DFT results

Within DFT-PBE, BaHgPbSe3 (P-6) (under 4 GPa) is found to have a volume of 30.6 Å³ per atom.
Experimentally, unstrained LiGaO2 (Pna21) has a band gap of 5.2 eV. Within DFT-r2SCAN, LiGaO2 (P41212) (on the lattice of LiInO2) is found to have a theoretical band gap of 3.27 eV.
Within DFT-PBE, Ba2FeTaO6 (P4/mmm) is found to have a largest spin moment on one atom of 3.576 μB.
Zr10SiAsSb6 (P-31m) was studied in DFT (LDA), where its lattice constant a equals 8.516 Å, its lattice constant c equals 5.775 Å, its density equals 7.993 g/cm³, its mean distance to the nearest neighbour equals 2.796 Å, its shortest distance from Zr to its first shell of neighbours equals 2.656 Å and its longest distance from Zr to its first shell of neighbours equals 3.111 Å.
WMoTe4 (C2/m) (+0.8% uniaxial deformation along [001]) was studied in rev-vdW-DF2, where its lattice constant a equals 28.78 Å, its lattice constant b equals 3.530 Å, its lattice constant c equals 6.174 Å, its density equals 8.566 g/cm³, its mean distance to the nearest neighbour equals 2.734 Å and its shortest distance from Mo to its first shell of neighbours equals 2.732 Å.
Within BLYP, MgVHg6 (P-6m2) is found to have a density of states within about 0.2 eV of the Fermi level of 0.677 states/eV per atom, a spin polarisation near the Fermi level of 38.70 % and a largest spin moment on one atom of 2.703 μB.
In the lab, Li2ZnSnSe4 (monoclinic, Pc) shows a density of 4.362 g/cm³ (calculated from X-ray cell). Within DFT-PBE, Li2ZnSnSe4 (I-4) is found to have a lattice constant a of 5.984 Å, a lattice constant c of 11.40 Å, a density of 4.179 g/cm³, a mean distance to the nearest neighbour of 2.517 Å, a shortest distance from Sn to its first shell of neighbours of 2.573 Å and a longest distance from Sn to its first shell of neighbours of 2.573 Å.
WMo2 (P-3m1) (+3.6% biaxial strain in the (0001) plane) was studied in DFT-PBEsol, where its volume equals 16.1 Å³ per atom.
Within GFN1-xTB (tight binding), Si2GeSn (P-4m2) (-3% uniaxial strain along [001]) is found to have a volume of 24.7 Å³ per atom.
In2GaAlS6 (P-6m2) (at 1 GPa) was studied in LAK (remark: doubtful), where its hole mass (harmonic mean over directions) equals 1.148 m_e.
Gd3CrSb5 (P63/mcm) was studied in PBE+U, where its formation energy equals -0.66 eV per atom.
A 2D slab of SiV2MoO10 (ΔL/L_0 = +3% along the in-plane direction orthogonal to a shortest lattice vector, other dimensions clamped) was studied in DFT (LDA), where its electron affinity equals 6.60 eV.
SnSi7C8 (R3m) was studied in PET-MAD-S 1.6 (machine-learned potential), where its shear modulus (Hill average) equals 154.9 GPa, its Young's modulus (Hill average) equals 367.6 GPa, its elastic constant C11 equals 432.4 GPa, its elastic constant C12 equals 88.69 GPa, its elastic constant C13 equals 57.91 GPa and its elastic constant C33 equals 486.2 GPa.
Within DFT-r2SCAN, a sheet of HgGeSe3 (remark: doubtful) is found to have a work function of 6.10 eV.
As measured, Co2FeSi (Fm-3m) has a saturation moment per atom of 1.492 μB (L2_1 Heusler, 5 K, SQUID magnetometry). Within DFT-r2SCAN, Heusler Co2FeSi is found to have a magnetic moment of 1.49 μB per atom.
MoRu3 (P63/mmc) (+1.5% (0001) biaxial strain) was studied in SevenNet-l3i5 (machine-learned potential), where its energy relative to the unstrained cell equals 7.926 meV/atom and its mean in-plane stress, positive in tension equals 5.603 GPa.